HISS predicts that sulfur incorporated on the oxygen sublattice (S_O) (site 1 of 2) in rhombohedral La₃LuO₆ (R3̄, no. 148) (1 out of 24) has a calculated largest eigenvalue gap in the neighborhood of the Fermi level of 5.396 eV and a calculated HOMO-LUMO gap of 5.396 eV.
DSH gives orthorhombic LuAP (LuAlO₃) (Imma, no. 74) a calculated largest eigenvalue gap in the neighborhood of the Fermi level of 7.714 eV and a calculated HOMO-LUMO gap of 7.714 eV.
SOGGA11-X gives arsenic incorporated on the sulfur sublattice (As_S) (site 1 of 4) in monoclinic CdHgSSe (Cm, no. 8) (1 out of 8) a calculated largest eigenvalue gap in the neighborhood of the Fermi level of 1.105 eV and a calculated HOMO-LUMO gap of 0.000 eV.
DFT-HSE06 predicts that tetragonal magnesium boron nitride (Mg₃BN₃) (P4/mmm, no. 123) has a calculated largest eigenvalue gap in the neighborhood of the Fermi level of 1.332 eV and a calculated HOMO-LUMO gap of 1.332 eV.
HSE06+D3(BJ) gives trigonal AlGa₇S₂Se₆ (P3m1, no. 156) a calculated largest eigenvalue gap in the neighborhood of the Fermi level of 1.658 eV and a calculated HOMO-LUMO gap of 1.658 eV.
DFT-HSE06 gives nitrogen incorporated on the oxygen sublattice (N_O) in tetragonal magnesium selenate (MgSeO₄) (I4̄, no. 82) (1 out of 16) a calculated largest eigenvalue gap in the neighborhood of the Fermi level of 3.019 eV, a calculated HOMO-LUMO gap of 3.019 eV, a M_tot per cell of 1 μB and a largest on-site spin moment of 0.636 μB.
SOGGA predicts that orthorhombic SSe₆Zn₇ (Imm2, no. 44) has a calculated largest eigenvalue gap in the neighborhood of the Fermi level of 1.331 eV and a calculated HOMO-LUMO gap of 1.331 eV.
DFT-HSE06 predicts that a neutral Si vacancy in ZrSiC2 (P3m1) (36-atom cell) has a calculated largest eigenvalue gap in the neighborhood of the Fermi level of 1.006 eV and a calculated HOMO-LUMO gap of 0.220 eV.
DFT-HSE06 gives sulfur incorporated on the phosphorus sublattice (S_P) (next to 4 Al) in tetragonal AlGaPSb (P4̄m2, no. 115) (1 out of 8) a calculated largest eigenvalue gap in the neighborhood of the Fermi level of 0.773 eV and a calculated HOMO-LUMO gap of 0.000 eV.
M08-HX predicts that yttrium incorporated on the vanadium sublattice (Y_V) in zircon-type scandium vanadate (1 out of 6) has a calculated largest eigenvalue gap in the neighborhood of the Fermi level of 7.187 eV and a calculated HOMO-LUMO gap of 7.187 eV. As measured, undoped ScVO4 (I41/amd) has an optical gap of 3.49 eV (77 K, lowest band of the luminescence excitation spectrum).
ωB97X gives a neutral P-on-Ga antisite (site 4 of 4) in Ga4Al2N5P (Cm) (36-atom cell) a calculated largest eigenvalue gap in the neighborhood of the Fermi level of 5.189 eV and a calculated HOMO-LUMO gap of 5.189 eV.
DFT-HSE06 gives tellurium incorporated on the bromine sublattice (Te_Br) (site 1 of 2) in orthorhombic AuBr₃Cs₄ (Cmmm, no. 65) (1 out of 12) a calculated largest eigenvalue gap in the neighborhood of the Fermi level of 2.502 eV, a calculated HOMO-LUMO gap of 1.030 eV and a M_tot per cell of 1 μB.
sX-LDA gives chalcopyrite zinc germanium phosphide (I4̄2d, no. 122) a calculated largest eigenvalue gap in the neighborhood of the Fermi level of 1.536 eV and a calculated HOMO-LUMO gap of 1.536 eV. In the lab, it shows a band gap of 2.2 eV (chalcopyrite, 298 K).
PBEsol+D3 gives monoclinic AlAs₂Ga₂P (C2, no. 5) a calculated largest eigenvalue gap in the neighborhood of the Fermi level of 1.354 eV and a calculated HOMO-LUMO gap of 1.354 eV.
CAM-B3LYP predicts that palladium incorporated on the tin sublattice (Pd_Sn) in orthorhombic calcium orthostannate (Ca₂SnO₄) (Pbam, no. 55) (1 out of 4) has a calculated largest eigenvalue gap in the neighborhood of the Fermi level of 6.436 eV and a calculated HOMO-LUMO gap of 6.436 eV. Experimentally, undoped Ca2SnO4 (Pbam) has a band gap of 5.05 eV.
DFT-PBEsol predicts that triclinic Ge₃Na₂P₃ (P1̄, no. 2) has a calculated largest eigenvalue gap in the neighborhood of the Fermi level of 1.061 eV and a calculated HOMO-LUMO gap of 1.061 eV.